With DFT-HSE06, we obtain for ScGaAlN3 (No. 36) a theoretical largest E_g near the Fermi energy of 4.205 eV and a theoretical energy separation between the highest filled and lowest empty states of 4.205 eV.

Calculations on a neutral Te antisite on the Se site (site 2 of 5) in a sheet of In5GaTeSe5 (36-atom host supercell) with HSE12 yield a theoretical largest E_g near the Fermi energy of 2.579 eV and a theoretical energy separation between the highest filled and lowest empty states of 2.579 eV.

Calculations on Mo2S3Se (P-6m2) with r2SCAN+rVV10 yield a theoretical largest E_g near the Fermi energy of 0.867 eV and a theoretical energy separation between the highest filled and lowest empty states of 0.867 eV. In experiments on Mo2S3Se (alloy, P63/mmc), the optical gap is 1.79 eV (1 layer, photoluminescence).

With DFT-HSE06, we obtain for a neutral vacancy on the Br sublattice in a sheet of scandium oxybromide (ScOBr) (24-atom host supercell) a theoretical largest E_g near the Fermi energy of 3.355 eV, a theoretical energy separation between the highest filled and lowest empty states of 1.277 eV, a net spin magnetisation per cell of 1 μ_B and a largest single-site spin moment (m_max) of 0.192 μ_B.

With DFT-HSE06, we obtain for fergusonite LaNbO4 (C2/c) a theoretical largest E_g near the Fermi energy of 5.699 eV and a theoretical energy separation between the highest filled and lowest empty states of 5.699 eV. In the lab, it shows a band gap of 4.35 eV (monoclinic fergusonite, powder, UV-vis diffuse reflectance).

Calculations on N substituting for P (site 1 of 2) in B7P2As3Sb2 (R3m) (1 in 6) with GW (G0W0 from r2SCAN) yield a theoretical largest E_g near the Fermi energy of 0.897 eV and a theoretical energy separation between the highest filled and lowest empty states of 0.897 eV.

With RS-DDH, we obtain for a La atom occupying an Y lattice site (site 2 of 2) in CaY2ZrO6 (No. 146) (on 1 of 8 sublattice sites) a theoretical largest E_g near the Fermi energy of 6.942 eV and a theoretical energy separation between the highest filled and lowest empty states of 6.942 eV.

Calculations on HgZn6Te7 (No. 1) with DSH yield a theoretical largest E_g near the Fermi energy of 1.975 eV and a theoretical energy separation between the highest filled and lowest empty states of 1.975 eV.

Calculations on Ge4SeTe3 (No. 26) with DFT-PBEsol yield a theoretical largest E_g near the Fermi energy of 0.306 eV and a theoretical energy separation between the highest filled and lowest empty states of 0.306 eV.

With DFT-HSE06, we obtain for a neutral Cd antisite on the Zn site (site 1 of 2) in CdZnSe2 (No. 160) (32-atom host supercell) a theoretical largest E_g near the Fermi energy of 1.702 eV and a theoretical energy separation between the highest filled and lowest empty states of 1.702 eV. As measured, undoped CdZnSe2 (alloy, F-43m) has a band gap of 2.1 eV (experimental value quoted from Adachi's 2009 compilation).

Calculations on a neutral vacancy on the Si sublattice in BaMgSi (No. 62) (24-atom host supercell) with DFT-HSE06 yield a theoretical largest E_g near the Fermi energy of 0.393 eV and a theoretical energy separation between the highest filled and lowest empty states of 0.022 eV.

Calculations on a neutral O interstitial in Sr2OsO6 (No. 147) (27-atom host supercell) with DFT-HSE06 yield a theoretical largest E_g near the Fermi energy of 1.268 eV and a theoretical energy separation between the highest filled and lowest empty states of 1.268 eV.

Calculations on an Y atom occupying a Pb lattice site in tetragonal lead monoxide (on 1 of 16 sublattice sites) with DFT-HSE06 yield a theoretical largest E_g near the Fermi energy of 1.771 eV, a theoretical energy separation between the highest filled and lowest empty states of 0.022 eV, a net spin magnetisation per cell of 0.999 μ_B and a largest single-site spin moment (m_max) of 0.173 μ_B. Measurements on undoped PbO (tetragonal, P4/nmm) find a band gap of 1.9 eV (indirect).

Calculations on a Ga atom occupying an Al lattice site (next to 3 P and 1 Si) in AlSiP (No. 156) (on 1 of 18 sublattice sites) with DFT-r2SCAN yield a theoretical largest E_g near the Fermi energy of 1.297 eV and a theoretical energy separation between the highest filled and lowest empty states of 1.297 eV.

With HSE12, we obtain for a S atom occupying an O lattice site (site 2 of 3) in aluminum tetraoxycarbide (Al4CO4) (No. 36) (doped with 12.5% sulfur) a theoretical largest E_g near the Fermi energy of 3.341 eV and a theoretical energy separation between the highest filled and lowest empty states of 3.341 eV.

Calculations on a Cd atom occupying a Tl lattice site in KTlO2 (No. 166) (on 1 of 13 sublattice sites) with DFT-PBEsol yield a theoretical largest E_g near the Fermi energy of 0.917 eV and a theoretical energy separation between the highest filled and lowest empty states of 0.000 eV.

With HISS, we obtain for a Lu atom occupying a Ca lattice site in a sheet of CaFAt (on 1 of 8 sublattice sites) a theoretical largest E_g near the Fermi energy of 3.421 eV, a theoretical energy separation between the highest filled and lowest empty states of 0.658 eV, a net spin magnetisation per cell of 1 μ_B and a largest single-site spin moment (m_max) of 0.299 μ_B.

Calculations on a neutral Se-on-S antisite (site 2 of 2) in a sheet of Sb2SSeTe (20-atom cell) with HSEsol yield a theoretical largest E_g near the Fermi energy of 0.812 eV and a theoretical energy separation between the highest filled and lowest empty states of 0.812 eV.

Calculations on silver aluminum disulfide (AgAlS2) (No. 156) with r2SCAN+rVV10 yield a theoretical largest E_g near the Fermi energy of 2.285 eV and a theoretical energy separation between the highest filled and lowest empty states of 2.285 eV. In experiments on AgAlS2 (I-42d), the band gap is 3.13 eV (single crystal, room-temperature gap).

With CAM-B3LYP+SOC, we obtain for Pb4S3Te (Cm) (remark: doubtful: the k-points may have missed a band edge, or a crossing of bands) a theoretical largest E_g near the Fermi energy of 2.646 eV and a theoretical energy separation between the highest filled and lowest empty states of 2.646 eV.

Calculations on a neutral Si-on-Sn antisite (next to 4 Si) in Sn2Ge3Si7 (Pm) (24-atom cell) with DFT-HSE06 yield a theoretical largest E_g near the Fermi energy of 0.940 eV and a theoretical energy separation between the highest filled and lowest empty states of 0.940 eV.

Calculations on a neutral Zn-on-Ge antisite in ZnInGeN3 (P21) (36-atom cell) with RS-DDH (remark: doubtful: the moment doesn't fit the electron count, so bands are partly filled on this k-mesh) yield a theoretical largest E_g near the Fermi energy of 0.936 eV, a theoretical energy separation between the highest filled and lowest empty states of 0.000 eV, a net spin magnetisation per cell of 1.5 μ_B and a largest single-site spin moment (m_max) of 0.462 μ_B.

Calculations on Sn2GeSi3N8 (R3m) with DFT-HSE06 yield a theoretical largest E_g near the Fermi energy of 2.851 eV and a theoretical energy separation between the highest filled and lowest empty states of 2.851 eV.

With DFT-HSE06, we obtain for a Ti atom occupying an Ir lattice site in CuIrS2 (No. 11) (on 1 of 8 sublattice sites) (remark: doubtful) a theoretical largest E_g near the Fermi energy of 1.534 eV.